According to HSE, HfPbS3 (R-3, No. 148) has a mass density of 6.374 g/cm3, an average nearest-neighbor distance of 2.579 Å, a lattice constant a of 6.662 Å, a c lattice constant of 19.59 Å and a ⟨d_NN⟩ (Pb site, 6-fold coordination) of 2.977 Å. Experimentally, HfPbS3 (orthorhombic, Pnma) has a density of 6.84 g/cm³ (X-ray density). At the PBEsol+SOC level, Co6Hf2C (Fm-3m, No. 225) shows an electronic DOS in a window of about ±0.2 eV centered on the Fermi energy of 0.568 states/eV per atom, a highest spin magnetic moment among all atomic sites of 0.366 Bohr magnetons and a max. abs. orbital moment on a single atom of 0.017 Bohr magnetons. According to SevenNet-l3i5 (machine-learned potential), Ni2VSi3 (Ibam, No. 72) has a formation energy from the elements of -0.29 eV per atom. At the HSE level, NiPt2Mo3Si3 (P3m1, No. 156) shows a formation energy from the elements of 0.07 eV per atom. According to HSE, Sn5SiGe6 (P3m1, No. 156) ((0001) biaxial strain, ε = -2%) has a calculated band-gap energy of 0.00 eV. According to DFT-LDA, C6Al2Cl10N2S4 (P-1) (remark: doubtful) has an average electron effective mass of 1.81 m0. According to DD-PBE0, Mg2SnSiN4 (I-4) has a calculated band-gap energy of 3.73 eV. At the GGA-PBEsol level, PbCoRhTi (R3m, No. 160) shows a net spin moment of 0.00 μB/atom. According to HSE, Pd2Co13 (P-1) has an electronic DOS in a window of about ±0.4 eV centered on the Fermi energy of 0.293 states/eV per atom, a spin polarization near the Fermi level of -24.55 % and a highest spin magnetic moment among all atomic sites of 2.192 Bohr magnetons. At the MGGAC level, Ir2Y7Te2 (Imm2, No. 44) shows an electronic DOS in a window of about ±0.4 eV centered on the Fermi energy of 0.677 states/eV per atom. According to HSE, SnO (I4/m, No. 87) ((100) biaxial strain, ε = -2.4%) has a calculated band-gap energy of 1.30 eV. Measurements on unstrained SnO (P4/nmm) find a band gap of 0.7 eV. According to HSE, BaBiAsO6 (P312) has an average electron effective mass of 0.49 m0. At the MS2 level, AgGe2P3 (Imm2, No. 44) shows an electronic DOS in a window of about ±0.2 eV centered on the Fermi energy of 0.061 states/eV per atom. At the PET-OMat-S (machine-learned potential) level, B6NAs5 (Pmm2, No. 25) (remark: without LO-TO splitting) shows a highest-frequency Γ mode without LO–TO splitting of 873 cm-1. At the DFT-LDA level, V2W5 (C2/m) (remark: doubtful: it includes the strain energy of another functional's geometry) shows a formation energy from the elements of -0.08 eV per atom. According to HSE, Nb2C (P-3m1, No. 164) (under +1.2% shear between [1-100] and [11-20]) has a calculated band-gap energy of 0.00 eV. Experiment gives unstrained NbC0.5 (alloy, orthorhombic) a band gap of 0 eV (a metal, no gap). At the r²SCAN level, Al3B3Sb4As2 (P3m1) shows a C33 of 187.9 GPa, a C44 of 41.02 GPa, a Hill-averaged Poisson ratio of 0.244, a Vickers hardness (empirical model) of 7.017 GPa, a speed of sound (longitudinal, polycrystalline) of 5.370 km/s and a polycrystalline transverse sound velocity of 3.126 km/s. At the PET-OMat-S (machine-learned potential) level, V3MgN (Pm-3m, No. 221) (lattice parameters set to MgTi3N values) shows a G_H of 13.41 GPa, a VRH-averaged elastic modulus E of 39.00 GPa, a C11 of 147.2 GPa, a C12 of 140.6 GPa, a C44 of 30.68 GPa and a Hill-averaged Poisson ratio of 0.455. At the r²SCAN level, Y2Pt (Pnma) (-2% biaxial strain in the (100) plane) shows a calculated band-gap energy of 0.00 eV. According to GGA-PBEsol, Ag2Ca (Imma, No. 74) ((001) biaxial strain, ε = -2%) (remark: doubtful: the k-mesh, or the interpolation on it, may be too coarse) has an electronic DOS in a window of about ±0.2 eV centered on the Fermi energy of 0.360 states/eV per atom. According to GGA-PBEsol, Pd2Si (P-62m) (-3% biaxial strain in the (11-20) plane, other dimensions held) has an electronic DOS in a window of about ±0.2 eV centered on the Fermi energy of 0.190 states/eV per atom, a ΔE vs. the undeformed cell of 36.93 meV/atom and a half-trace of the in-plane stress tensor (compression negative) of -15.42 GPa. According to rev-vdW-DF2, AgCaTeCl (R-3m, No. 166) has a formation energy from the elements of -1.38 eV per atom. According to mBEEF, CdI3 (C2) (+1.6% biaxial strain in the (100) plane) has a reciprocal of the direction-averaged inverse hole effective mass of 1.744 m0 and a median ħω of optical transitions of 5.319 eV. At the r2SCAN+D3(BJ) level, Ga2Mg2O2Se3 (P-3m1, No. 164) shows a C44 of 8.24 GPa.